According to PET-OMAD-S (machine-learned potential), TaWCN in No. 156 has a VRH shear modulus G of 206.5 GPa, a Hill Young's modulus E_H of 515.4 GPa, a second-order elastic constant C11 of 553.7 GPa, a second-order elastic constant C12 of 201.8 GPa, a second-order elastic constant C13 of 211.7 GPa and a second-order elastic constant C33 of 735.1 GPa. According to r²SCAN, W3ZrSi5 in No. 8 has a V/N of 15.0 Å³/atom. According to GGA-PBE, LiCoF4 in No. 14 (remark: not the ground state) has an a of 5.505 angstrom, a length of lattice vector b of 4.776 angstrom, a c-axis lattice parameter of 5.617 angstrom, a density of 3.503 g/cm3, a mean nearest-neighbour distance of 1.924 angstrom and a conventional unit cell angle β of 114.4 deg. In experiments on it, a = 5.435, b = 4.653, c = 5.539 Å (170 K, neutron powder diffraction, on the paper's own axes). According to GGA-PBEsol, LaBiAl2O6 in No. 155 (remark: doubtful: it includes the strain energy of another functional's geometry) has a formation energy from the elements of -2.86 eV atom⁻¹. According to GGA-PBEsol, TaSbO5 in No. 65 (remark: without LO-TO splitting) has a maximum zone-center phonon frequency (no LO-TO splitting) of 1025 cm⁻¹. According to r²SCAN, PbSi4C4Sn in P3m1 has a calculated E_gap of 0.00 eV. At the r2SCAN+D3(BJ) level, zinc-blende GaN in F-43m (+0.75% uniaxial strain along [111]) shows an energy difference ΔE with respect to the unstrained lattice of 0.647 meV atom⁻¹ and a σ_uniaxial (tensile > 0) of 2.839 GPa. According to GGA-PBE, a two-dimensional crystal of BiSbSeTe2 (in-plane uniaxial ε = +3.2%, ⊥ shortest lattice translation, other dimensions kept constant) (remark: without LO-TO splitting) has a maximum zone-center phonon frequency (no LO-TO splitting) of 166 cm⁻¹. At the r²SCAN level, Ru9Pt in No. 187 (under 3 GPa pressure) shows a relative change in volume ΔV/V_0 of -0.895 %. According to rigid-ion Morse (force field), MgZnO2 in No. 156 (-0.5% [1-100] uniaxial strain) has a V/N of 11.8 Å³/atom. At the SevenNet-l3i5 (machine-learned potential) level, Mg2SSe in P63mc shows a frequency of the lowest Γ-point optical mode (negative values denote imaginary frequencies) of 44.46 cm⁻¹. At the DFT-LDA level, Cr4GaSiC2 in No. 187 shows a formation energy from the elements of -0.22 eV atom⁻¹. According to GGA-PBEsol, AlF3 in No. 221 (under biaxial strain of -1% in the (001) plane) (remark: doubtful) has a hole effective mass m_h* harmonically averaged over directions of 2.222 mₑ. According to GGA-PBEsol, TaVSe5 in I4mm has a formation energy from the elements of -0.17 eV atom⁻¹. At the HSE06@PBE level, AuInI4 in No. 12 (under 1 GPa pressure) (remark: doubtful: the step to a band edge, which was taken from another method's bands, may not hold here) shows a calculated E_gap of 0.75 eV. According to optB88-vdW, Ge5HfN8 in I-4 has a calculated minimum direct band gap of 1.158 eV. According to GGA-PBE, MnFePt6 in No. 123 has a net spin moment of 1.11 μ_B/atom. At the GGA-PBEsol level, Ta3VO10 in No. 81 shows a calculated minimum direct band gap of 2.221 eV. According to TPSS, TaVCSi in No. 160 has a N(E) within ~0.2 eV of E_F of 0.898 states/eV per atom. At the GGA-PBEsol level, PtPdSe4 in No. 14 (-0.8% [001] uniaxial strain) shows a V/N of 21.7 Å³/atom. According to r²SCAN, YSc4InN6 in No. 12 (under biaxial strain of +1.6% in the (001) plane) has an a of 5.717 angstrom, a length of lattice vector b of 9.981 angstrom, a c-axis lattice parameter of 5.593 angstrom, a density of 5.167 g/cm3, a mean nearest-neighbour distance of 2.259 angstrom and a shortest bond length from Y to its first coordination sphere of 2.325 angstrom. According to PBE+D3, CdZnS2 in P-4m2 (-1% biaxial strain in the (110) plane) has an energy difference ΔE with respect to the unstrained lattice of 1.029 meV atom⁻¹ and an average of the two in-plane principal stresses (tension taken as positive) of -0.691 GPa. At the LDA (VWN) level, MoNi2Sn in No. 225 (under biaxial strain of +0.5% in the (001) plane) shows a net spin moment of 0.16 μ_B/atom. At the rev-vdW-DF2 level, Sc4SiO8 in C2/m (at 1.5 GPa) shows an effective mass of electrons of 2.40 mₑ. According to GGA-PBEsol, Ru2GeSi in No. 123 has a N(E) within ~0.2 eV of E_F of 0.170 states/eV per atom and a Fermi-surface average of v_F of 8.094 10⁵ m/s. At the GGA-PBEsol level, a two-dimensional crystal of CuSnO2 (biaxially strained in plane by +0.75%) (remark: doubtful: the average over energy may be far from the value at the Fermi level itself, and can even change the other way) shows a N(E) within ~0.2 eV of E_F of 0.271 states/eV per atom. According to HSE06@PBE, BN in No. 42 (ε_biax = +1.5% in the (010) plane, all other strains zero) has a calculated E_gap of 4.56 eV. When unstrained BN (h-BN, P63/mmc) is measured, the band gap is 6.1 eV. At the GGA-PBEsol level, Ga2AlAs3 in No. 44 (under uniaxial strain of +3% in the [010] direction, other dimensions fixed) shows a frequency of the lowest Γ-point optical mode (negative values denote imaginary frequencies) of 76.21 cm⁻¹. At the MACE-MPA-0 (machine-learned potential) level, BaCaLaAsO6 in No. 216 shows a formation energy from the elements of -2.59 eV atom⁻¹. At the GGA-PBE level, CaTiO3 in No. 99 shows a frequency of the lowest Γ-point optical mode (negative values denote imaginary frequencies) of 139.4 cm⁻¹, a relative permittivity ε_r (electronic contribution, averaged over directions) of 4.814, a directionally averaged long-wavelength refractive index of 2.194 and an optical anisotropy Δn (n_e − n_o) of -0.162. When CaTiO3 (Pnma) is measured, the electronic permittivity is 6 (from n squared). When CaTiO3 (perovskite, Pnma) is measured, the refractive index is 2.38 (at 589 nm, mean index). When CaTiO3 (perovskite, orthorhombic, Pnma) is measured, the size of the birefringence is 0.002 (single crystal, at 589 nm). At the r²SCAN level, LiZnPS4 in No. 82 (under 2 GPa pressure) shows a V/N of 20.2 Å³/atom. In the lab, LiZnPS4 (I-4) at ambient pressure shows a volume of 20.96 Å³/atom (diffraction). At the GFN1-xTB (tight binding) level, Ag (under 4 GPa pressure) shows a V/N of 18.3 Å³/atom. As measured, Ag (Fm-3m) at ambient pressure has a volume of 16.87 Å³/atom (diffraction).